DFT results

formula & space group & system & method & remark & result & expt. \\
\hline
KSbO2 & C2/c & - & r²SCAN & - & phonon free energy Fph(50 K) 48 meV/atom; phonon free energy Fph(100 K) 45 meV/atom; phonon free energy Fph(200 K) 28 meV/atom; phonon free energy Fph(298 K) 3 meV/atom; phonon free energy Fph(600 K) -113 meV/atom; phonon free energy Fph(1000 K) -325 meV/atom & - \\
AgCuF4 & P2_1/c & calculated at 300 K & r²SCAN & - & size of cubic forces relative to harmonic forces in per cent for classical thermal motion 24; percentage of the inverse lifetime of heat-carrying phonons due to four-phonon collisions 13; coherences' conductivity κC as a percentage of total lattice thermal conductivity 19 & - \\
6R-calcium digermanide & R-3m & conduction electrons & r²SCAN + SOC & The undoped crystal's own electrons and holes change the coefficient by 10 μV/K or more up to 10²¹ per cm³ at 300 K, up to 10²¹ at 600 K and up to 10²¹ at 900 K, and the second set's often at heavier doping and lower temperature too. Those values hang on the overlap, and on giving electrons and holes the same relaxation time. r2SCAN can close a real gap. HSE06 gives these bands no gap & thermoelectric power (TEP) at 900 K with doping of 1e+18 per cubic centimetre -75 uV/K; thermoelectric power (TEP) at 900 K with doping of 1e+19 per cubic centimetre -76 uV/K; thermoelectric power (TEP) at 900 K with doping of 1e+20 per cubic centimetre -84 uV/K; thermoelectric power (TEP) at 900 K with doping of 1e+21 per cubic centimetre -99 uV/K & - \\
half-Heusler copper manganese antimonide & - & - & r²SCAN & - & dω/dP of the highest-frequency phonon 4.6 cm-1/GPa; Gruneisen parameter of the highest phonon mode 2.02; lowest mode Grüneisen constant from 50 cm-1 upwards 2.02; B 84 GPa & bulk modulus = 58.2 GPa (powder, synchrotron XRD in a diamond anvil cell) \\
zinc-blende gallium arsenide & - & - & r²SCAN & signs depend on the cell's orientation & r41 Pockels coefficient -2.31 pm/V & - \\
Cu2NiSiS4 & Fmm2 & calculated at 600 K & r²SCAN & - & lattice thermal conductivity along the a axis within a single 100 nm grain 2.1 W/(m K); lattice thermal conductivity κL of an individual 100 nm crystallite along the b axis 2.2 W/(m K); lattice thermal conductivity along the c axis within a single 100 nm grain 1.8 W/(m K) & - \\
hexagonal perovskite Ba5Nb4O15 & - & - & r²SCAN & - & average self-force constant of Ba 107 N/m; average self-force constant of Nb 509 N/m; average self-force constant of O 184 N/m & - \\
cesium diuranate & C2/m & - & r²SCAN & - & phonon free energy Fph(50 K) 49 meV/atom; phonon free energy Fph(100 K) 45 meV/atom; phonon free energy Fph(200 K) 27 meV/atom; phonon free energy Fph(298 K) 0.0 meV/atom; phonon free energy Fph(600 K) -122 meV/atom; phonon free energy Fph(1000 K) -340 meV/atom & - \\
scheelite-type lanthanum arsenate & - & conduction electrons & r²SCAN + SOC & - & thermoelectric power (TEP) at 300 K with doping of 1e+18 per cubic centimetre -571 uV/K; thermoelectric power (TEP) at 300 K with doping of 1e+19 per cubic centimetre -381 uV/K; thermoelectric power (TEP) at 300 K with doping of 1e+20 per cubic centimetre -235 uV/K; thermoelectric power (TEP) at 300 K with doping of 1e+21 per cubic centimetre -124 uV/K & - \\
rock-salt europium telluride & Fm-3m & - & r²SCAN+rVV10 & without LO-TO splitting & highest Γ-point phonon frequency 116 cm⁻¹ & EuTe (Fm-3m): highest zone-centre phonon = 110 cm⁻¹ (at 5 K, by far-infrared transmission, on a film) \\
ScZrNi2Al4 & Amm2 & - & r²SCAN & - & plasma frequency along the a axis 1.7 eV; b-axis plasma energy 3.9 eV; ħω_p,c 3.9 eV & - \\
La2BiO5 & P2_1/c & - & r²SCAN + SOC & The undoped crystal's own electrons and holes change the coefficient by 10 μV/K or more up to 10²⁰ per cm³ at 300 K, up to 10²⁰ at 600 K and up to 10²¹ at 900 K, and the second set's often at heavier doping and lower temperature too. Those values, of which some even have their sign reversed, hang on the gap, and on giving electrons and holes the same relaxation time. r2SCAN usually makes a gap too narrow. HSE06 gives these bands a gap of 0.11 eV & thermoelectric power of the undoped crystal along its lowest-resistivity direction at 300 K -24 uV/K; thermoelectric power of the undoped crystal along its lowest-resistivity direction at 600 K -26 uV/K; thermoelectric power of the undoped crystal along its lowest-resistivity direction at 900 K -24 uV/K; undoped Seebeck coefficient along the second-best conducting direction at 300 K 58 uV/K; undoped Seebeck coefficient along the second-best conducting direction at 600 K 70 uV/K; undoped Seebeck coefficient along the second-best conducting direction at 900 K 67 uV/K & - \\